First-principles data

v2-sregTM gives TaMo10 (C2/m) a N(E) within ~0.4 eV of EF of 0.587 states/eV per atom.
PBEsol predicts that Ru2AgCuNi2 (Pm) has a N(E) within ~0.4 eV of EF of 1.357 states/eV per atom, a near-EF spin polarization of -4.91 %, a largest atomic spin magnetic moment of 0.547 Bohr magnetons and a mixing enthalpy with respect to Amm2 Ru2AgCu3 and Amm2 Ru2AgNi3 of 11.30 meV atom⁻¹.
LDA gives a Ge_Ga center in ordered YCu2Ga0.5Al1.5 (P-4m2) (1 in 4) a N(E) within ~0.4 eV of EF of 0.476 states/eV per atom.
r²SCAN-L gives MgYCu4 (F-43m) a N(E) within ~0.4 eV of EF of 0.454 states/eV per atom.
PBEsol gives a neutral V_S center (next to 2 Hf and 1 Sn) in SnHf2MoS8 (C2/m) (24-atom cell) a N(E) within ~0.4 eV of EF of 0.360 states/eV per atom.
LDA (VWN) gives WPd3 (Fmmm) a N(E) within ~0.4 eV of EF of 0.664 states/eV per atom.
HISS predicts that a neutral V_O center (next to 2 Cu and 1 Ru) in RuCuO4 (Pnc2) (24-atom cell) has a N(E) within ~0.4 eV of EF of 0.277 states/eV per atom.
PBEsol predicts that cubic CuRh2O4 has a N(E) within ~0.4 eV of EF of 0.891 states/eV per atom, a near-EF spin polarization of -17.20 % and a largest atomic spin magnetic moment of 0.217 Bohr magnetons. Experimentally, CuRh2O4 (I41/amd) has an ordered moment of 0.56 μB (for Cu, reduced by quantum fluctuations, at 4 K, by neutron diffraction, on a powder).